pyrite-type MgTe₂, temperature: 600, bands: hse06, doping: 21
functional: Boltzmann transport with scattering in proportion to the density of states (r²SCAN's bands fitted to HSE06's, without spin-orbit coupling)
Seebeck coefficient at 600 K and an electron concentration of 10²¹ cm⁻³ with a scattering rate proportional to the density of states: -35 uV/K
Seebeck coefficient α with DOS-proportional scattering at a p-type doping level of 10²¹ cm⁻³ and 600 K: 74 uV/K

rhombohedral As2 Co1 Ni1 Sc1 Zr1 (space group #160), gap: HSE06, wavelength: 365, period: 100, width: 30, height: 150
functional: an index that was given by hand
remark: with an index that was given by hand
film n at 365 nm: 4.03
extinction coefficient k of the film at 365 nm: 2.47

WAlB MAB phase
functional: DFT (PBEsol)
density ρ: 10.69 g cm⁻³
formation energy with respect to competing phases: -22 meV/atom
total DOS at the Fermi energy: 0.20 per eV per atom

rhombohedral In3 Se2 (space group #166)
functional: r²SCAN+rVV10
rigidity modulus: 21 GPa
Young's modulus E: 54 GPa

tetragonal Ba1 Cu2 O2 (space group #141), temperature: 300, bands: hse06, carriers: holes, doping: 19
functional: perturbation theory (r²SCAN+U)
clamped-ion permittivity ε∞ used for AMSET transport calculations: 5.0

orthorhombic Ca5 Rh1 Sm2 (space group #63)
functional: DFT (PBEsol)
density ρ: 3.48 g cm⁻³
total DOS at the Fermi energy: 1.05 per eV per atom

(213̄0)-oriented hexagonal Pb1 Pd1 surface (space group #194)
functional: DFT (r2SCAN)
work function: 4.2 eV

tetragonal As1 Ga1 Hf2 Ni2 (space group #122)
functional: DFT (r2SCAN)
bulk elastic modulus: 151 GPa

monoclinic Cu1 Gd1 La1 O6 Ti1 (space group #4)
functional: r²SCAN+U
bulk elastic modulus: 143 GPa

orthorhombic La2 Li2 O8 Pd1 Pt3 (space group #25)
functional: DFT (r2SCAN)
formation energy: -1.9 eV/atom

monoclinic Al2 O4 Sr1 (space group #5)
functional: AMSET (on r²SCAN's bands)
photodiode electron mobility μn: 18.5 cm2/V·s
hole mobility in the photodiode: 0.2 cm2/V·s

In3AsS3 (space group Cm), (11-1) surface
functional: r²SCAN+rVV10
γ_surf: 0.6 J/m²

hexagonal Ge3 Sc5 (space group #193)
functional: DFT (r2SCAN)
electrical resistivity due to phonon scattering at room temperature in the direction of highest conductivity (r²SCAN plus any spin-orbit coupling correction): 85.27 micro-ohm cm

tetragonal Ag3 Al10 Na4 Si4 (space group #139)
functional: DFT (r2SCAN)
rigidity modulus: 28 GPa
Young's modulus E: 73 GPa

rhombohedral B1 C1 P1 Si1 (space group #160)
functional: r²SCAN+rVV10
formation energy: -0.3 eV/atom

trigonal Be9 Sn4 Te13 (space group #156)
functional: r²SCAN+rVV10
atomic volume: 26 Å³/atom

rhombohedral B1 Be1 Ga1 O4 (space group #148)
functional: DFT (r2SCAN)
bulk elastic modulus: 192 GPa

stannite-type Cu₂CdSnTe₄
functional: HSE06+D3
computed direct gap Eg^dir: 0.88 eV
density ρ: 6.25 g cm⁻³
experiment: density 6.1318 g/cm³ (tetragonal, calculated from lattice parameters, X-ray diffraction)

hexagonal N1 Sm1 (space group #186)
functional: DFT (r2SCAN)
atomic volume: 19 Å³/atom
experiment: N1 Sm1 (Fm-3m): volume 15.89 Å³/atom (diffraction)

Be3CrN4 (space group P-43m), (111) surface, no spin
functional: DFT (r2SCAN)
γ_surf: 1.6 J/m²

rhombohedral Mg1 S2 V1 (space group #166)
functional: r²SCAN+rVV10
density ρ: 3.47 g cm⁻³
formation energy with respect to competing phases: 65 meV/atom
cohesive energy: 4.68 eV/atom

rhombohedral Mg2 O8 Pt3 (space group #166)
functional: DFT (r2SCAN)
magnetic moment: 0.0 μB/atom

Be3WN4 (space group Pmn21), temperature: 300
functional: DFT (r2SCAN)
r2SCAN-BTE phonon thermal conductivity at room temperature, maximised over all directions: 31.66 W/(m K)
isotopically pure average lattice thermal conductivity at room temperature (r2SCAN, BTE): 30.20 W/(m K)
4-phonon to total scattering rate ratio for heat-carrying modes (phonon BTE, r2SCAN, 300 K): 2.7 %
phonon mean-free-path at a normalised accumulated thermal conductivity of 0.5 at room temperature (Peierls–Boltzmann equation, r²SCAN): 119.5 nm
lattice thermal conductivity κa at room temperature from r2SCAN BTE calculations: 31.66 W/(m K)
lattice thermal cond. κ_latt ∥ b (T = 300 K, r2SCAN, Boltzmann eq.): 26.12 W/(m K)

MgMnSn (space group Pnma)
functional: DFT (r2SCAN)
magnetic moment: 0.0 μB/atom